Calculated properties

* In2Te5 in C2/m: r²SCAN+D3(BJ) lattice parameter along the a axis 13.64 angstrom, b 4.330 angstrom, c lattice constant 10.00 angstrom, mass density 5.914 g cm⁻³, mean nearest-neighbour distance 2.815 angstrom, angle β between the conventional lattice vectors a and c 124.4 °
* WMo3Se8 in P-6m2, -1.5% uniaxial strain parallel to [11-20]: r²SCANh calculated bandgap energy 1.43 eV
* Mg4IrMn in I422: LAK net magnetic moment μ 0.70 μB/atom
* Rb2ZrClI3Br2 in Cm: vdW-DF3-opt2 volume 36.7 A^3/atom
* HfWCS in P-6m2: r2SCAN mass density 12.16 g cm⁻³, mean nearest-neighbour distance 2.302 angstrom, lattice parameter along the a axis 3.329 angstrom, c lattice constant 11.56 angstrom, mean W-site bond distance (CN = 3) 2.152 angstrom
* Nb2O5 (niobium pentoxide) in Pmmn: HSE06+D3(BJ) volume 13.7 A^3/atom; vs observed: Nb2O5 (C2/c): volume 11.91 Å³/atom (diffraction)
* Ti5Ni3 in P4/mmm: WC (remark: doubtful: it includes the strain energy of another functional's geometry) ΔE_f -0.32 eV per atom
* CdHg2Zn3Te6 in P3m1: Stillinger-Weber (force field) G_H 18.51 GPa, modulus of elasticity (Hill average) 49.25 GPa, second-order elastic constant C11 79.92 GPa, second-order elastic constant C12 37.51 GPa, second-order elastic constant C13 32.30 GPa, second-order elastic constant C33 72.17 GPa
* WRuAg2 in I-4m2: LDA calculated bandgap energy 0.00 eV
* CdZn3Hg2S5Se in Cm: HSE06 distance from mercury to the closest atom in its first coordination shell 2.526 angstrom, maximum first-shell Hg–neighbour separation r_max 2.625 angstrom
* YInGe2O7 in C2, +1% biaxial strain parallel to (001): r2SCAN lattice parameter along the a axis 6.948 angstrom, b 9.020 angstrom, c lattice constant 4.851 angstrom, mass density 5.143 g cm⁻³, mean nearest-neighbour distance 1.831 angstrom, distance from oxygen to the closest atom in its first coordination shell 1.743 angstrom
* MgBeZn4Se6 in P3m1: PBEsol ΔE_f -0.75 eV per atom